Computed values

[PET-OMAD-S (machine-learned potential)] Hf3Ta2S6Se4 [P3m1], P_Se defect (site 4 of 4), substitution level 1/12 (remark: doubtful: it includes the strain energy of another functional's geometry): ΔE_sub = 1.84 eV
[DFT-PBE] Al4As3Sb [R3m]: calculated maximum bandgap in the neighbourhood of the Fermi energy = 0.607 eV, calculated ε(lowest unoccupied) − ε(highest occupied) = 0.607 eV
[DFT-PBE] In2NAs [P3m1], Cd_In defect (site 3 of 6), 5.56% Cd doping: DOS within ~0.4 eV of E_F = 0.136 states/eV per atom
[WC] AgIn [P-6m2], (11-20) slab, film 6.5 angstroms in thickness: E_vac − E_F = 4.03 eV
[PET-MAD-S 1.6 (machine-learned potential)] LiPSe2 [Cc]: V/N = 21.9 A^3/atom
[DFT-PBE] LaIrSi3 [I4mm], (100) surface, 6.4 Å film: surface energy σ = 1.22 J/m²
[DFT-PBE] iron monosilicide [P63/mmc], (10-10) slab, film 7.2 angstroms in thickness: E_vac − E_F = 4.55 eV
[PET-OMAD-S (machine-learned potential)] Sn2SeTe [R-3m]: V/N = 28.6 A^3/atom
[DFT-PBEsol] In3GaAs2Sb2 [P3m1] (remark: doubtful: it includes the strain energy of another functional's geometry): ΔH_f = -0.13 eV per atom
[r2SCAN+D3(BJ)] α-MgH2 [P42/mnm], (100) surface, 11.3 Å film (remark: doubtful: it includes the strain energy of another functional's geometry): surface energy σ = 0.79 J/m²
[DFT-PBEsol] silica, (100) surface slab, thickness of about 10 Å, with substitution of the outermost O by Se: E_vac − E_F = 3.70 eV
[PW91] NaLuO2 [I41/amd], (001) slab, film 7.5 angstroms in thickness (remark: doubtful: it includes the strain energy of another functional's geometry): surface energy σ = 0.75 J/m²
[DFT-PBEsol] Ti3N2 [R-3c], (0001) surface, 4.8 Å film: DOS within ~0.2 eV of E_F = 1.098 states/eV per atom
[rVV10] BiAsSb2S6 [Cm]: Hill-averaged shear modulus G_H = 9.60 GPa, E_VRH = 25.49 GPa, maximum phonon frequency at Γ (simulation cell) = 311.2 cm-1, BiSbS3–AsSbS3 mixing energy (C2/m endmembers as reference) = 5.187 meV atom⁻¹, Poisson's ratio (Voigt–Reuss–Hill average) = 0.328
[DFT-PBEsol] face-centered cubic tin, (001) slab, film 9.5 angstroms in thickness: DOS within ~0.2 eV of E_F = 0.505 states/eV per atom
[PET-MAD-S 1.6 (machine-learned potential)] ZnCdSeTe [Cm]: ΔH_f = -0.66 eV per atom
[PBE+D3(BJ)] In6Te2Se3S [Cm]: ΔH_f = -0.42 eV per atom
[PET-OMat-S (machine-learned potential)] Fe2PtPd [Pmmm], (110) slab, film 6.6 angstroms in thickness: surface energy σ = 1.69 J/m²
[DFT-PBEsol] PbCdSSe [R3m], (11-20) surface, 6.1 Å film: ionization energy = 5.19 eV
[PBE+D3(BJ)] WReS4 [Cm], 2D sheet, layer count 1: cleavage energy E_cl = 0.58 J/m²
[optB88-vdW] zinc-blende mercury selenide, (110) slab, film 13.1 angstroms in thickness (remark: doubtful: it includes the strain energy of another functional's geometry): surface energy σ = 0.29 J/m²
[PW91] GeSiO4 [C2]: directionally averaged hole effective mass (harmonic mean) = 3.040 m_0
[DFT-PBE] HfTiN2 [Pmmn], (010) slab, film 8.8 angstroms in thickness: DOS within ~0.2 eV of E_F = 0.439 states/eV per atom
[optB88-vdW] Ti2CN [P-3m1], (11-20) surface, 9.0 Å film: DOS within ~0.2 eV of E_F = 0.610 states/eV per atom
[optB86b-vdW] Ni2GeSi [Pmc21], (010) slab, film 11.3 angstroms in thickness: DOS within ~0.2 eV of E_F = 0.517 states/eV per atom
[PBE0@PBE] matlockite-type BaFCl [P4/nmm], (100) slab, film 10.9 angstroms in thickness: calculated minimum vertical band gap = 6.781 eV
[DFT-PBE] InAl2N3 [P3m1], (11-20) slab, film 6.5 angstroms in thickness: calculated E_gap = 1.22 eV
[DFT (LDA)] Sn3S2Se4 [C2/m]: ΔH_f = -0.38 eV per atom
[DFT-PBE] barium calcium tungstate [I4/m], neutral F_i defect, calculated in a cell of 30 atoms: calculated maximum bandgap in the neighbourhood of the Fermi energy = 1.265 eV, calculated ε(lowest unoccupied) − ε(highest occupied) = 1.238 eV; vs observed: undoped Ba2CaWO6 (I4/m): band gap = 3.6 eV (powder, diffuse reflectance)
[DFT-PBEsol] β-molybdenum monoboride [Cmcm], (001) slab, film 9.2 angstroms in thickness: DOS within ~0.2 eV of E_F = 0.645 states/eV per atom
[DFT-PBEsol] magnesium [R-3m], (0001) slab, film 5.2 angstroms in thickness (remark: doubtful): DOS within ~0.2 eV of E_F = 0.568 states/eV per atom
[r2SCAN+D3(BJ)] Mo2S3Se [Cm], 2D sheet, layer count 1 (remark: doubtful): electron affinity = 4.03 eV